formula; space group; system; theory; atomic volume [Å3/atom]; measured
AgPt₃; No. 187; -; HSE06; 16; AgPt3 (Pm-3m): volume = 14.83 Å³/atom (diffraction)
ZnMgS₂; No. 156; ε_biax = -1.2% in the (0001) plane; PET-OMat-S+D3(BJ) (machine-learned potential); 21; -
InAuZr; No. 186; -; PET-OMat-S (machine-learned potential); 21; -
Ta₂SiGe; No. 65; -; r2SCAN; 16; -
Al₅P₃O₃; No. 25; -; SOGGA; 18; -
ScTaO₄ (scandium orthotantalate); No. 14; -; vdW-DF3-opt1; 12; -
Ag₅Hf; No. 123; ε_biax = -1% in the (001) plane; PBEsol; 17; -
CuScO₂ (copper scandium oxide); No. 12; -; PET-OMAD-S (machine-learned potential); 13; CuScO2 (P63/mmc): volume = 12.79 Å³/atom (300 K, diffraction)
NaZr2BiTe2; R-3m; -; LDA; 27; -
Ba₂AlNbO₆ (barium aluminum niobate); No. 225; external pressure of 3 GPa; PET-MAD-S 1.6 (machine-learned potential); 12; -
WCu2Ni; I4/mmm; -; LDA; 12; -
CaZnF5; C2/c; -; r2SCAN; 14; -